Compound & Symmetry & Method & Result & measured \\
\hline
NaAuZn2Sn & I4mm & LDA & calculated E_gap 0.00 eV & - \\
CdHgZn₂TeSe₃ & Cm & Stillinger-Weber (force field) & K_0 60 GPa & - \\
Na₂ZnGeSe₄ & Pc & HSE06 & calculated E_gap 2.63 eV & - \\
Y2AgGa & Amm2 & PBEsol & V/N 23.3 Å^3/atom & - \\
c-zirconium(IV) nitride & I4̄3d & PET-OMat-S (machine-learned potential) & V/N 11.2 Å^3/atom & volume = 10.94 Å³/atom (diffraction) \\
Rb₂SnH₆ & P3̄m1 & LDA & effective mass of electrons 0.37 mₑ & - \\
TiNi₂Ga & P4/mmm & r2SCAN & V/N 12.7 Å^3/atom & TiNi2Ga (Fm-3m): volume = 12.71 Å³/atom (diffraction) \\
Rb₂KTlI₄ & P2/m & HSE06 & calculated minimum direct energy gap 4.306 eV & - \\
Nb₅Cr & Cmmm & PBEsol & K_0 189 GPa & - \\
MgAl₂Te₄ & P4/nbm & HISS+SOC & calculated E_gap 0.83 eV & - \\
CuAlSnS₄ & I4̄ & HSE06 & calculated E_gap 2.47 eV & - \\
HgCd₂Zn₃Te₆ & P3m1 & HSE06 & ΔH_f -0.54 eV per atom & - \\